Computed values

Q: What does PBEsol+DMFT give for Nb2GeC MAX phase in P6_3/mmc, hexagonal?
A: The largest screened d-shell local moment in the paramagnetic phase is 0.059 μB, the largest instantaneous d-shell magnetic moment is 1.691 μB and the quasiparticle mass enhancement is 1.059.

Task: estimate the PBEsol result for Cd2Zn2SSe3 in R3m, rhombohedral.
Answer: bulk modulus B0 59 GPa

Q: What does r2SCAN give for Ga2B5As2Sb5 in R3m (remark: without LO-TO splitting)?
A: The highest phonon wavenumber at q = 0 (without LO–TO splitting) is 628 cm⁻¹.

Q: What does HSE06 give for SrCaAu2Ga2 in P-3m1, trigonal (-0.75% uniaxial strain parallel to [1-100])?
A: The electronic density of states near the Fermi level (within about 0.2 eV) is 0.440 states/eV per atom, the E(ε) − E(0) is 0.325 meV/atom and the longitudinal stress in uniaxial tension (+) or compression (−) is -0.633 GPa.

Q: What does r2SCAN give for La2TiInO6 in R-3, rhombohedral?
A: The volume per atom is 13.2 Å3/atom.

Q: What does HSE06 give for Rb2Ag2SeTe in P-6m2, hexagonal (with the lattice vectors of K2Ag2SeTe)?
A: The calculated band gap is 0.97 eV.

Q: What does r2SCAN give for Al7P3As4 in R3m, rhombohedral?
A: The conduction-band effective mass is 0.33 m0.

Q: What does LDA give for ScAgSe2 in R3m?
A: The calculated smallest direct gap is 1.275 eV.

Q: What does MS2 give for ordered Ge0.25Si0.75 in Cc, monoclinic?
A: The electronic density of states near the Fermi level (within about 0.2 eV) is 0.037 states/eV per atom.

Task: estimate the PBEsol result for Ba2GeO4 in I4/mmm (+2% uniaxial strain along [001]) (remark: without LO-TO splitting).
Answer: highest phonon wavenumber at q = 0 (without LO–TO splitting) 501 cm⁻¹

Q: What does PET-OMat-S (machine-learned potential) give for MgPb5SSe5 in P2/m, monoclinic (+4.5% biaxial strain in (001), no Poisson relaxation) (remark: without LO-TO splitting)?
A: The highest phonon wavenumber at q = 0 (without LO–TO splitting) is 198 cm⁻¹.

Task: estimate the MACE-MPA-0 (machine-learned potential) result for In4As2NP in Cm.
Answer: volume per atom 24.7 Å3/atom

Q: What does PET-OMat-S+D3(BJ) (machine-learned potential) give for wurtzite AlN in P6_3mc, hexagonal?
A: The orientation-averaged phonon thermal conductivity at 300 K is 317.7 W/m-K, the basal-plane (⊥ c) lattice thermal conductivity at T = 300 K is 322.2 W/m-K, the lattice thermal conductivity parallel to c (300 K) is 308.6 W/m-K and the average lattice thermal conductivity of the isotopically pure crystal at 300 K is 318.1 W/m-K.
Measurements on it find a thermal conductivity of 285 W/(m K) (300 K), a thermal conductivity of 250 W/(m K) (ceramic) and a thermal conductivity of 180 W/(m K) (wurtzite, ceramic).

Q: What does MACE-MPA-0 (machine-learned potential) give for Ba2YTaO6 in C2/m, monoclinic?
A: The enthalpy of formation is -3.32 eV per atom.

Task: estimate the r2SCAN result for BaCaSb in P4/nmm.
Answer: electronic density of states near the Fermi level (within about 0.2 eV) 1.538 states/eV per atom, shear modulus (VRH average) 9.79 GPa, VRH Young's modulus 26.46 GPa, elastic constant C11 50.31 GPa, elastic constant C12 17.84 GPa and elastic constant C13 19.09 GPa

Q: What does optB88-vdW give for MoNiSi2 in Cm, monoclinic?
A: The electronic density of states near the Fermi level (within about 0.2 eV) is 0.537 states/eV per atom and the mean magnitude of the group velocity on the Fermi surface is 2.778 10⁵ m/s.

Q: What does r2SCAN give for cubic ZnS (-3% uniaxial strain parallel to [001])?
A: The calculated smallest direct gap is 2.656 eV.
Experimentally, unstrained ZnS (β, F-43m) has a band gap of 3.6 eV (0 K).

Task: estimate the r2SCAN50 result for Hf2TiSiO8 in Cmm2, orthorhombic.
Answer: calculated smallest direct gap 7.302 eV

Task: estimate the v2-sregTM result for Y2AlInBr8 in P-1, triclinic.
Answer: calculated smallest direct gap 1.733 eV

Q: What does r2SCAN give for LiCu3TiTe4 in P-43m, cubic (remark: without LO-TO splitting)?
A: The highest phonon wavenumber at q = 0 (without LO–TO splitting) is 317 cm⁻¹.

Q: What does r2SCAN give for Ti4GaN2S in P-6m2, hexagonal (with the lattice vectors of Ti4GaC2S)?
A: The electron-phonon resistivity at 300 K is 39.0 micro-ohm cm.

Q: What does PBEsol give for LiCuGa2Se4 in I-42m, tetragonal (+1% uniaxial deformation along [100], cell otherwise fixed) (remark: without LO-TO splitting)?
A: The highest phonon wavenumber at q = 0 (without LO–TO splitting) is 380 cm⁻¹.

Q: What does LAK give for CsK2Br3 in Immm (at 6 GPa)?
A: The calculated smallest direct gap is 5.310 eV.

Q: What does HSE12s give for Ti3S2Se4 in P-3m1, trigonal (with the lattice vectors of Ge3S2Se4)?
A: The calculated band gap is 0.00 eV.

Task: estimate the HISS result for Ba2Pt3 in P-3m1, trigonal.
Answer: electronic density of states near the Fermi level (within about 0.4 eV) 0.522 states/eV per atom, shear modulus (VRH average) 16.39 GPa, VRH Young's modulus 42.33 GPa, elastic constant C11 140.2 GPa, elastic constant C12 39.86 GPa and elastic constant C13 2.89 GPa

Task: estimate the PBEsol result for SnPb3S3Se in R3m.
Answer: volume per atom 25.8 Å3/atom

Task: estimate the HSE06 result for Ti2Ni in I4/mmm, tetragonal (under biaxial strain of +2.4% in the (001) plane).
Answer: volume per atom 14.7 Å3/atom
Measurements on unstrained Ti2Ni (Fd-3m) find a volume of 14.94 Å³/atom (diffraction).

Task: estimate the r2SCAN+D4 result for famatinite-type Cu3AsSe4.
Answer: electronic density of states near the Fermi level (within about 0.4 eV) 0.341 states/eV per atom

Task: estimate the PET-OMat-S (machine-learned potential) result for Sc3Co6AlIn2 in C2/m, monoclinic.
Answer: enthalpy of formation -0.28 eV per atom

Q: What does optB86b-vdW give for FeCu2In4 in I4/mmm (remark: not the ground state; doubtful: it includes the strain energy of another functional's geometry)?
A: The enthalpy of formation is 0.14 eV per atom.

Q: What does PBEsol give for Au3AgZn4 in R-3m, rhombohedral (under 20 GPa) (remark: without LO-TO splitting)?
A: The highest phonon wavenumber at q = 0 (without LO–TO splitting) is 209 cm⁻¹.

Q: What does r2SCAN+D3(BJ) give for ordered Ba0.75Sr0.25O in Cmmm, orthorhombic?
A: The εs is 49.0.